[PBE] SnGa (Imm2), +2% biaxial strain in the (001) plane: unit-cell parameter a = 5.587 angstrom, cell parameter along the b axis = 17.01 angstrom, unit-cell parameter c = 3.076 angstrom, ρ_calc = 6.421 g cm⁻³, mean distance to the closest neighbouring atom = 2.877 angstrom, d_min(Ga–first shell) = 2.784 angstrom
[non-SCC DFTB (tight binding)] silicon dioxide (SiO₂) (Fddd), +1% uniaxial strain along [100]: strain energy per atom = 0.498 meV/atom, applied uniaxial stress (σ > 0 for tension) = 1.234 GPa
[WC] WSeTe, 2D sheet, -2.4% biaxial strain in its plane: electron affinity = 3.33 eV
[r2SCAN] Ga₃In₂AsN₄ (P1), +1.6% uniaxial strain along [001]: mh* (harmonic average over directions) = 0.202 mₑ
[MACE-MPA-0 (machine-learned potential)] Sn₂PbSrO₆ (I4̄2m), -1% uniaxial strain along [001]: volume = 13.8 Å^3/atom
[LDA] InSe (I4/mcm), on the lattice of InTe (remark: without LO-TO splitting): highest Γ-point phonon frequency = 216 cm^-1 [observed: unstrained InSe (gamma (layered), R3m): highest zone-centre phonon 227 cm⁻¹ (Raman)]
[PET-MAD-S 1.6+D3(BJ) (machine-learned potential)] SnSrNa₂O₄ (P6̄m2), -1.6% uniaxial strain along [0001]: volume = 15.4 Å^3/atom
[LDA] PtMn₃N (P4̄m2), -3.6% biaxial strain in the (001) plane, other dimensions held: average DOS within approximately ±0.4 eV of the Fermi level = 1.032 states/eV per atom, largest local magnetic moment (spin contribution) = 2.059 μB
[revTPSS] zincblende zinc(II) sulfide (F4̄3m) (remark: doubtful: it includes the strain energy of another functional's geometry): formation energy per atom = -0.74 eV per atom [observed: formation enthalpy -206 kJ/mol (zincblende, 298.15 K)]
[PBE] Eu2HgCd (Fm-3m), on the lattice of Eu2HgIn: ⟨vF⟩ = 2.410 10⁵ m/s, largest local magnetic moment (spin contribution) = 6.593 μB
[PBEsol] ordered Hf₀.₇₅Zr₀.₂₅O₂ (Amm2), +2.25% shear strain between [010] and [100] (remark: doubtful): mh* (harmonic average over directions) = 1.206 mₑ
[SevenNet-0 (machine-learned potential)] Mn₃SeTe₂ (Imm2): bulk modulus = 45 GPa
[WC] LaRu2P2 (I4/mmm), -2.4% biaxial strain in the (110) plane: average DOS within approximately ±0.2 eV of the Fermi level = 0.507 states/eV per atom, strain energy per atom = 18.09 meV/atom, average in-plane stress (tensile positive) = -6.979 GPa
[PBEsol] La3Al3N2O6 (Cm): formation energy per atom = -2.65 eV per atom
[MACE-MPA-0 (machine-learned potential)] CaFCl (P4/nmm), -1.5% biaxial strain in the (001) plane: volume = 17.3 Å^3/atom [observed: unstrained CaFCl (P4/nmm): volume 17.23 Å³/atom (diffraction)]
[LAK] tetragonal TiBe₁₂: average DOS within approximately ±0.4 eV of the Fermi level = 0.200 states/eV per atom
[SevenNet-0 (machine-learned potential)] Ba₈As₄OH₂ (I4/mmm), +0.5% uniaxial strain along [001]: strain energy per atom = 0.127 meV/atom, applied uniaxial stress (σ > 0 for tension) = 0.258 GPa
[PBE] ZrLa₂PbO₆ (R32): mh* (harmonic average over directions) = 2.049 mₑ
[r2SCAN] chromium ditelluride (CrTe₂), 2D sheet, -0.8% uniaxial strain along a shortest lattice vector: work function φ = 5.41 eV
[PBE] CuBa₂S₃ (P6̄), at 6 GPa: largest local magnetic moment (spin contribution) = 0.289 μB
[PBEsol] VMg₁₄Na (P6̄m2): magnetic moment = 0.20 μB/atom
[PBE] Sn₃Ni₃Sb (Cm), +1.5% biaxial strain in the (100) plane: average DOS within approximately ±0.2 eV of the Fermi level = 0.467 states/eV per atom, strain energy per atom = 3.794 meV/atom, average in-plane stress (tensile positive) = 2.229 GPa
[r2SCAN] ordered Si₂.₅Ge₀.₅C₂ (Imm2): unit-cell parameter a = 3.159 angstrom, cell parameter along the b axis = 16.44 angstrom, unit-cell parameter c = 4.592 angstrom, ρ_calc = 3.636 g cm⁻³, mean distance to the closest neighbouring atom = 1.943 angstrom
[PBEsol] lithium iodide (LiI) (P6₃mc), -1.2% biaxial strain in the (0001) plane: theoretical Eg^dir = 4.232 eV [observed: LiI (P63mc): optical gap 6.12 eV (film, exciton spectrum)]
[r2SCAN+rVV10] 1T-HfTe2 (P-3m1): volume = 30.9 Å^3/atom
[LDA] ordered Ge₀.₈₁₂₅Si₀.₁₈₇₅ (P3m1) (remark: doubtful: it includes the strain energy of another functional's geometry): formation energy per atom = 0.02 eV per atom
[SCAN] ordered Ba₀.₅Sr₀.₅HfO₃ (P4/mmm), +1% uniaxial strain along [001], other dimensions held (remark: doubtful): mh* (harmonic average over directions) = 1.276 mₑ
[r2SCAN] soda ash (Na₂CO₃) (C2/m), -1% biaxial strain in the (010) plane: volume = 11.0 Å^3/atom [observed: unstrained Na2CO3 (C2/m): volume 11.56 Å³/atom (295 K, diffraction)]
[PBEsol] Pb₂GeSe₃ (P3̄m1): volume = 25.9 Å^3/atom
[RPBE] ordered Ba₀.₅Ca₀.₅CuSi (Pmm2), on the lattice of BaCaAu2Si2: average DOS within approximately ±0.2 eV of the Fermi level = 0.650 states/eV per atom
[HSE06] In3GaP2As2 (Cm), -0.8% biaxial strain in the (010) plane: theoretical Eg = 0.80 eV
[MACE-MPA-0 (machine-learned potential)] Ni₃PdSiGe₃ (Pm): volume = 14.0 Å^3/atom